With WC, we obtain for gamma′-Fe4C (spins ferromagnetic) a magnetic moment of 1.62 Bohr magnetons per atom.
With PBEsol, we obtain for the Eu-Hg-Bi compound Eu2HgBi [Fm-3m, #225] a magnetic moment of 3.67 Bohr magnetons per atom.
Calculations on NaBa2Mn3O6 [Fmmm] with PBE+U yield a magnetic moment of 0.83 Bohr magnetons per atom.
Calculations on the rubidium nickel chloride RbNiCl3 [P6_3/mmc, #194] with PBE0 yield a magnetic moment of 0.40 Bohr magnetons per atom.
With PBEsol, we obtain for the copper zirconium tungsten oxide CuZrWO6 [P4_2nm, #102] (+2% biaxial strain in the (110) plane, other dimensions held) (remark: doubtful) a magnetic moment of 0.11 Bohr magnetons per atom.
With PBEsol, we obtain for the sodium chromium molybdenum sulfide NaCrMoS4 [P2/m, #10] (remark: doubtful) a magnetic moment of 0.22 Bohr magnetons per atom.
Calculations on the chromium manganese selenide Cr3MnSe4 [P2/m, #10] with r²SCAN (remark: not the ground state) yield a magnetic moment of 1.96 Bohr magnetons per atom.
With LDA, we obtain for W3Co3Ge2Si [P-62m, #189] a magnetic moment of 0.03 Bohr magnetons per atom.
Calculations on the chromium manganese antimonide Cr2MnSb3 [P-3m1, #164] (+1% biaxial strain in the (0001) plane) with r²SCAN yield a magnetic moment of 1.57 Bohr magnetons per atom.
Calculations on ReSnS2Te2 [P-6m2] with rev-vdW-DF2 yield a magnetic moment of 0.03 Bohr magnetons per atom.
Calculations on the Ni-Fe compound NiFe [R-3m, #166] (+1% uniaxial strain along [0001]) with MS2 yield a magnetic moment of 1.67 Bohr magnetons per atom. When unstrained Fe0.5Ni0.5 (alloy, Fm-3m) is measured, the saturation moment per atom is 1.69 μB (experimental value quoted from Swartzendruber et al.).
Calculations on the copper zinc oxide CuZnO2 [P-4m2, #115] with revPBE yield a magnetic moment of 0.23 Bohr magnetons per atom.
Calculations on L12-ordered PdFe3 with PBEsol yield a magnetic moment of 2.09 Bohr magnetons per atom.
Calculations on the gold cobalt gallium fluoride Au2CoGaF7 [Imma, #74] with PBE+U yield a magnetic moment of 0.27 Bohr magnetons per atom.
Calculations on Mn2STe [Cm, #8] with HSE06 yield a magnetic moment of 0.00 Bohr magnetons per atom.
With PBEsol, we obtain for MgNd [P4/mmm] (-2% biaxial strain in the (001) plane) a magnetic moment of 0.00 Bohr magnetons per atom.
Calculations on the Mn-Cu-Au-Sn compound Mn3CuAu2Sn2 [Amm2, #38] (+1% uniaxial strain along [100]) with vdW-DF-C09 yield a magnetic moment of 1.20 Bohr magnetons per atom.
Calculations on the zinc manganese nickel oxide ZnMnNiO4 [Imma, #74] with PBE yield a magnetic moment of 0.14 Bohr magnetons per atom. When ZnMnNiO4 (spinel, Fd-3m) is measured, the saturation moment per atom is 0.124 μB.
With RPBE, we obtain for the hafnium titanium vanadium nitride HfTiVN3 [C2/c, #15] a magnetic moment of 0.19 Bohr magnetons per atom.
Calculations on LiSrMnF6 [Cc] with PBE+U yield a magnetic moment of 0.44 Bohr magnetons per atom.
Calculations on the Mn-Fe-Ni compound MnFe3Ni4 [P2/m, #10] (+1.5% biaxial strain in the (001) plane) with LAK yield a magnetic moment of 1.84 Bohr magnetons per atom.
Calculations on the Co-Ni-Cu compound Co4Ni3Cu [Pmmm, #47] (-3% uniaxial strain along [010]) with LDA yield a magnetic moment of 1.02 Bohr magnetons per atom.
Calculations on the manganese bromide MnBr2 [P-3m1, #164] with LAK (remark: not the ground state) yield a magnetic moment of 1.67 Bohr magnetons per atom.
With PBEsol, we obtain for CsTiICl2 [P4/mmm, #123] (-2.25% uniaxial strain along [100]) a magnetic moment of 0.40 Bohr magnetons per atom.
Calculations on Li2NiTi3O8 [R3] with PBE+U yield a magnetic moment of 0.00 Bohr magnetons per atom.
With PBE, we obtain for the Mn-Cd-Ga compound Mn2Cd3Ga7 [C2/m, #12] a magnetic moment of 0.00 Bohr magnetons per atom.
Calculations on the Fe-Pt-Ni compound Fe2PtNi [Pmmm, #47] with PBE yield a magnetic moment of 1.60 Bohr magnetons per atom.
Calculations on the hafnium vanadium oxide HfV3O8 [P2/m, #10] with PBEsol+U yield a magnetic moment of 0.25 Bohr magnetons per atom.
With TPSS, we obtain for Nb2MnB2 [P4/mbm] (spins ferromagnetic) a magnetic moment of 0.08 Bohr magnetons per atom.
With revPBE, we obtain for B2 CuTi [Pm-3m, #221] (remark: doubtful) a magnetic moment of 0.45 Bohr magnetons per atom.
With RPBE, we obtain for the lanthanum aluminum nickel oxide La2AlNiO6 [P4/mmm, #123] (-0.5% biaxial strain in the (001) plane) a magnetic moment of 0.00 Bohr magnetons per atom.
With PBE, we obtain for the Fe-Co-Pd-Ni compound Fe2Co3PdNi2 [Pmm2, #25] (+1.2% shear strain between [001] and [010]) a magnetic moment of 1.51 Bohr magnetons per atom.